Task: estimate the r²SCAN result for Zn3CrN4 (space group Pmn21).
Answer: cell volume per atom 11.3 Å^3/atom

Task: estimate the HSE06 result for Sn2ZnBeAs4 (space group I-42m, no. 121).
Answer: cell volume per atom 23.7 Å^3/atom

Task: estimate the r²SCAN result for ZrMgN2 (space group P3m1, no. 156).
Answer: cell volume per atom 12.7 Å^3/atom

Q: What does r²SCAN give for Ca3Li2N6 (space group P63/mcm, no. 193)?
A: The cell volume per atom is 12.3 Å^3/atom.

Q: What does r2SCAN+U give for Mn2SnO4 (space group P4322)?
A: The cell volume per atom is 12.6 Å^3/atom.

Task: estimate the r²SCAN result for GaSc8S4 (space group I4/m, no. 87).
Answer: cell volume per atom 20.1 Å^3/atom

Task: estimate the r²SCAN result for Sc4SeS5 (space group C2/m, no. 12).
Answer: cell volume per atom 22.2 Å^3/atom

Q: What does HSEsol give for NbSnSrNaO6 (space group F-43m, no. 216)?
A: The cell volume per atom is 12.5 Å^3/atom.

Task: estimate the HSE06 result for Ni3Na2O5 (space group P-1, no. 2).
Answer: cell volume per atom 9.5 Å^3/atom

Task: estimate the r²SCAN result for Be4TcNb (space group P63mc, no. 186).
Answer: cell volume per atom 10.5 Å^3/atom

Q: What does HSEsol give for BaTe3 (space group P-421m, no. 113)?
A: The cell volume per atom is 33.9 Å^3/atom.

Q: What does r²SCAN give for Ti2C (space group Fd-3m)?
A: The cell volume per atom is 13.3 Å^3/atom.

Q: What does r²SCAN give for BeGeN2 (space group Pna21, no. 33)?
A: The cell volume per atom is 9.2 Å^3/atom.

Q: What does r²SCAN give for HfZr7 (space group P-6m2)?
A: The cell volume per atom is 23.3 Å^3/atom.

Q: What does r2SCAN+rVV10 give for BaSrSm4O8 (space group Pmc21)?
A: The cell volume per atom is 15.8 Å^3/atom.

Task: estimate the r²SCAN result for MgSc2Ge2 (space group P4/mbm, no. 127).
Answer: cell volume per atom 19.3 Å^3/atom

Q: What does r²SCAN give for HfTiSb (space group I4/mmm)?
A: The cell volume per atom is 20.1 Å^3/atom.

Q: What does HSE06 give for As2S5 (space group Fdd2, no. 43)?
A: The cell volume per atom is 32.7 Å^3/atom.

Task: estimate the r2SCANh result for TaSbO4 (space group Pnna, no. 52).
Answer: cell volume per atom 13.6 Å^3/atom
Experiment gives it a volume of 13.37 Å³/atom (diffraction).

Task: estimate the r²SCAN result for Hg2MgSe3 (space group Imm2, no. 44).
Answer: cell volume per atom 28.3 Å^3/atom

Task: estimate the r²SCAN result for Be5Te3Se2 (space group C2, no. 5).
Answer: cell volume per atom 20.4 Å^3/atom

Q: What does r2SCAN+rVV10 give for olivine-type ScLiSiO4?
A: The cell volume per atom is 10.6 Å^3/atom.
As measured, it has a volume of 10.70 Å³/atom (diffraction).

Q: What does r2SCAN+rVV10 give for Nb3Te4 (space group P63/m, no. 176)?
A: The cell volume per atom is 26.0 Å^3/atom.
Experimentally, it has a volume of 25.69 Å³/atom (diffraction).

Q: What does r2SCAN+rVV10 give for Pb2EuI6 (space group R-3m)?
A: The cell volume per atom is 42.8 Å^3/atom.

Q: What does GGA-PBEsol give for HgRh4Y3 (space group R-3m, no. 166)?
A: The cell volume per atom is 18.4 Å^3/atom.

Task: estimate the r²SCAN result for Zn3Ta (space group Pm-3m, no. 221).
Answer: cell volume per atom 14.7 Å^3/atom

Task: estimate the r2SCAN+rVV10 result for Er3TlTe2 (space group Immm, no. 71).
Answer: cell volume per atom 28.2 Å^3/atom

Q: What does r2SCAN+rVV10 give for BeRb4P2 (space group R-3m, no. 166)?
A: The cell volume per atom is 35.5 Å^3/atom.

Task: estimate the r²SCAN result for Pd4Hf3 (space group R-3, no. 148).
Answer: cell volume per atom 17.6 Å^3/atom

Q: What does r2SCAN+rVV10 give for TlCu2TaS4 (space group Ama2)?
A: The cell volume per atom is 22.6 Å^3/atom.
In experiments on it, the volume is 23.07 Å³/atom (diffraction).

Task: estimate the r²SCAN result for FeErC2 (space group Amm2, no. 38).
Answer: cell volume per atom 11.9 Å^3/atom

Q: What does r²SCAN give for VHfSi (space group P4/nmm, no. 129)?
A: The cell volume per atom is 15.9 Å^3/atom.